{"formula": "MgNi3Rh3P4", "sg": "P-6m2", "case": "(20-21)-oriented surface", "xc": "r2SCAN", "remark": "on the NiP side of (20−21), next to Rh", "r2SCAN activation energy for dissociation of adsorbed CH4 [eV]": 0.58, "r²SCAN barrier height E_b for dissociative chemisorption of gaseous CH4 [eV]": 0.473, "transition-state (TS) energy for CH4 splitting at the r2SCAN level [eV]": 0.47}
{"formula": "Ca2Zn2P3", "sg": "C2/m", "xc": "r2SCAN", "lowest antisite pair formation energy [eV]": 2.39}
{"formula": "Ag2HgSiSe4", "sg": "Pmn2_1", "xc": "r2SCAN+rVV10", "E_form [eV/atom]": -0.30}
{"formula": "BaPdS2", "sg": "Cmcm", "xc": "r2SCAN+rVV10", "total magnetic moment per atom [Bohr magnetons per atom]": 0.00}
{"formula": "CdZn2Se3", "sg": "Cc", "case": "V_Cd^0 defect", "xc": "r2SCAN+rVV10", "net moment change per monovacancy (ΔM_vac) [Bohr magnetons]": 0.00}
{"formula": "Ni3Pt4Zn", "sg": "I4/mmm", "xc": "r2SCAN", "maximum on-site magnetic moment [Bohr magnetons]": 1.01, "magnetization [T]": 0.41, "modulus of the electron spin polarization P(E_F) [%]": 52, "E(lowest non-FM order) − E(FM) [meV per magnetic atom]": 17}
{"formula": "KLaTiO4", "sg": "P4/nmm", "xc": "HSE06", "calculated energy gap [eV]": 4.12, "observed": "band gap 4.09 eV (powder)"}
{"formula": "TiTaMo", "sg": "C2/m", "case": "(310) surface", "xc": "r2SCAN+rVV10", "surface formation energy [J m⁻²]": 2.83}
{"formula": "Pr3Th5As8", "sg": "R-3m", "case": "(01-12) surface", "xc": "r2SCAN+rVV10", "surface formation energy [J m⁻²]": 0.97}
{"formula": "RbEr2Cu3Se5", "sg": "Cmcm", "xc": "r2SCAN", "incompressibility [GPa]": 52}
{"formula": "Sr3MnN3", "sg": "P6_3/m", "xc": "r2SCAN", "calculated energy gap [eV]": 0.00}
{"formula": "MgAl6O10", "sg": "Cm", "case": "interstitial F", "xc": "r2SCAN", "binding energy for single-F insertion [eV]": -0.50, "volume change on inserting one F atom [Å3]": 9.4, "M_tot(host cell + one F atom) − M_tot(host cell) [Bohr magnetons]": 1}
{"formula": "Ruddlesden-Popper Ba2ZrO4", "sg": "I4/mmm", "xc": "r2SCAN for the defects, against the other code's G0W0 band edges", "p-type doping limit above the G0W0 VBM [eV]": 1.26, "E_CBM(G0W0) − E_F at the n-type doping limit [eV]": -0.27}
{"formula": "Bi3InTa4O16", "sg": "P1", "case": "(001) surface", "xc": "band alignment in G0W0 (on r2SCAN's bands)", "remark": "from the mean of two faces 0.4 eV apart", "IP (G0W0) [eV]": 6.87, "EA (G0W0) [eV]": 2.40, "hole barrier height Φ_h from CdTe (G0W0, most stable facet) [eV]": 0.58, "minimum carrier injection barrier from CdTe in G0W0 [eV]": 0.58, "electron injection barrier from CdTe at the most stable face (G0W0) [eV]": 2.09}
{"formula": "Pt2Ge3", "sg": "Pnma", "case": "interstitial Si", "xc": "r2SCAN", "volume change on inserting one Si atom [Å3]": 17.4, "M_tot(host cell + one Si atom) − M_tot(host cell) [Bohr magnetons]": 0.00}
{"formula": "TiNbN2", "sg": "Pmmn", "xc": "r2SCAN", "E_form [eV/atom]": -1.56}
{"formula": "CuBS2", "sg": "I-42d", "xc": "the study of doping limits (r2SCAN, against HSE06's band edges)", "lowest Fermi level attainable by p-type doping, referenced to the VBM [eV]": -0.73, "CBM energy minus n-type Fermi-level pinning energy [eV]": 1.49}
{"formula": "Ca3Ir2In2", "sg": "Pbcm", "xc": "r2SCAN", "E_form [eV/atom]": -0.51}
{"formula": "Fe3Al3Sn2", "sg": "P-1", "case": "(010) surface", "xc": "r2SCAN", "surface formation energy [J m⁻²]": 0.85}
{"formula": "GdCuZn2", "sg": "Cmcm", "xc": "r2SCAN+rVV10", "maximum on-site magnetic moment [Bohr magnetons]": 7.12, "magnetization [T]": 1.28, "modulus of the electron spin polarization P(E_F) [%]": 17, "E(lowest non-FM order) − E(FM) [meV per magnetic atom]": 23}
{"formula": "Ta6Nb", "sg": "R-3", "xc": "r2SCAN+rVV10", "total magnetic moment per atom [Bohr magnetons per atom]": 0.00}
{"formula": "ZrTa2C3", "sg": "C2/m", "xc": "r2SCAN", "total magnetic moment per atom [Bohr magnetons per atom]": 0.00}
{"formula": "TiCu6Zn", "sg": "C2/m", "xc": "r2SCAN+rVV10", "incompressibility [GPa]": 160}
{"formula": "LaAsO3", "sg": "P2_1/m", "xc": "r2SCAN", "cell volume per atom [Å³/atom]": 14.2}